## PbZrO3 (Pbam), interstitial H
r²SCAN, against HSE06's band edges results
donor level below the CBM: 0.92 eV
min(ET − EV, EC − ET) for the deepest defect level: 0.92 eV
acceptor charge transition level referenced to the VBM: 2.94 eV
formation energy of interstitial H⁺ with the Fermi level at the valence band maximum: -1.17 eV

## CsRb7Na16Sb8Se32 (No. 121)
HSEsol results
ΔHf: -0.88 eV atom⁻¹

## altaite (PbTe), non-spin-polarized
HSEsol results
ΔHf: -0.45 eV atom⁻¹
experiment: PbTe (B1, Fm-3m): formation enthalpy -73.2 kJ/mol (298 K)

## Mo5As4 (No. 87)
r²SCAN+rVV10 results
cell volume per atom: 16.8 Å³ per atom

## Ni16Ti7SbO32 (P-43m)
HSE06 results
crystal density: 5.41 g/cm³
energy relative to the most stable decomposition products: 22 meV per atom

## Pr2VSbO8 (No. 119)
r2SCAN results
crystal density: 5.17 g/cm³
energy relative to the most stable decomposition products: 77 meV per atom

## Y2O3 (No. 148)
r2SCAN results
cell volume per atom: 15.0 Å³ per atom
experiment: Y2O3 (Ia-3): volume 14.81 Å³/atom (diffraction)

## Mg4Rh7As6(111) surface (No. 229)
RPBE results
RPBE-calculated oxygen adsorption energy ΔE_O*: 0.44 eV
CO adsorption energy using the revised PBE functional of Hammer, Hansen and Nørskov: -1.18 eV
ΔE(*O) − ΔE(*CO) (GGA-RPBE): 1.63 eV

## Bi4As2Se3 (P-3m1)
vdW-DF3-opt2 results
total magnetic moment per atom: 0.00 μB/atom

## Ba3In2Sn3 (Cmcm)
r²SCAN+rVV10 results
ΔHf: -0.73 eV atom⁻¹

## foordite (SnNb2O6), ion: Cu, by: interstitial, directions: 1
r²SCAN (on a learned potential's structures, which DFT didn't relax again where its forces were small, with any size correction from that potential's own relaxations) results
remark: here with no correction for the supercell's size
diffusion barrier of interstitial copper along the most favourable path: 0.434 eV

## Ca3PdGe3 (No. 63)
r2SCAN results
crystal density: 4.70 g/cm³
energy relative to the most stable decomposition products: 40 meV per atom
cohesive energy of the solid: 3.89 eV atom⁻¹
density of states at the Fermi level: 0.34 per eV per atom

## V2AlSe (No. 194), non-spin-polarized
r2SCAN results
crystal density: 5.76 g/cm³
cohesive energy of the solid: 4.00 eV atom⁻¹
density of states at the Fermi level: 1.007 per eV per atom

## CoMo3Sb4O4F36 (No. 1)
r²SCAN+U+rVV10 results
compression modulus: 17 GPa

## Sm2ZnGa3 (No. 69)
r2SCAN results
average formation energy E_f for a vacancy set: 1.95 eV

## Ag2ZnSnS4 (No. 82)
r²SCAN+rVV10 results
crystal density: 4.85 g/cm³
energy relative to the most stable decomposition products: 8 meV per atom
cohesive energy of the solid: 3.46 eV atom⁻¹
experiment: density 4.822 g/cm³ (pirquitasite, X-ray density, natural mineral)

## Ga9As8N (P1)
r2SCAN results
G-modulus: 50 GPa
elastic modulus: 124 GPa

## Cu2GaAlO4 (No. 164)
r2SCAN results
cell volume per atom: 10.4 Å³ per atom

## FeCoP (Pnma), (210) surface
r2SCAN results
remark: on (210), next to Co, Fe and P
r2SCAN energy of N2 fragments coadsorbed on neighboring sites: 0.73 eV

## β-AgVO3 (No. 8)
r2SCAN results
OH adsorption free energy: 2.72 eV
OER overpotential: 1.49 V
reaction free energy of the OH* → O* step: 2.17 eV
distance of the descriptor ΔG(*O) − ΔG(*OH) from 1.6 eV: 0.57 eV

## MgPd8Sb2 (P4/mmm)
r2SCAN results
crystal density: 10.07 g/cm³
energy relative to the most stable decomposition products: 173 meV per atom
cohesive energy of the solid: 3.91 eV atom⁻¹
density of states at the Fermi level: 0.31 per eV per atom

## Ni6SnTe2 (No. 107)
r2SCAN results
ΔHf: -0.14 eV atom⁻¹

## wurtzite CdS (P63mc)
r2SCAN results
high-frequency dielectric constant ε∞ (r2SCAN): 5.40
experiment: electronic permittivity 5.31 (wurtzite)

## AgSbTe (No. 62), elements: metals
r2SCAN results
minimum swap energy ΔE_swap over pairs of unlike atoms: 0.97 eV

## Ta4SiC2 (No. 63)
r2SCAN results
crystal density: 13.71 g/cm³
energy relative to the most stable decomposition products: 65 meV per atom
cohesive energy of the solid: 8.02 eV atom⁻¹
density of states at the Fermi level: 0.30 per eV per atom

## MnGa2Se4 (I-4), gap: G0W0, wavelength: 589, thickness: 500
r²SCAN with independent particles and G0W0's gap, at 589 nm results
refractive index at 589 nm (for photon energies below the direct gap): 2.60
refractive-index anisotropy Δn at 589 nm (when below the direct energy gap): 0.009

## Ba7Nb4MoO20 (No. 164)
HSE06 results
cell volume per atom: 15.4 Å³ per atom

## ZnAlPS (No. 160)
r²SCANh results
cell volume per atom: 20.0 Å³ per atom

## Ti3CSe (Cmcm)
r2SCAN results
crystal density: 5.64 g/cm³
energy relative to the most stable decomposition products: -20 meV per atom
cohesive energy of the solid: 5.86 eV atom⁻¹
density of states at the Fermi level: 0.43 per eV per atom

## YBiGeO5 (No. 61)
r2SCAN results
cell volume per atom: 14.1 Å³ per atom

## ordered Hf0.75Zr0.25O2 (No. 1), Ti-on-Zr substitution (Ti(Zr))
the study of a defect in HSE06 (with r²SCAN's lattice and size correction) results
HSE06 donor ionization energy: 4.87 eV
defect acceptor ionization energy EA − EV calculated with HSE06: 3.59 eV
deepest defect level from the nearest band edge (HSE06): 2.22 eV

## Ba3ScBi3 (Cmce), Pb on Bi's site
the study of a defect (r²SCAN+rVV10, along one configuration coordinate) results
Huang–Rhys parameter S of the defect center: 8.7
RT width of the acceptor PL band: 0.22 eV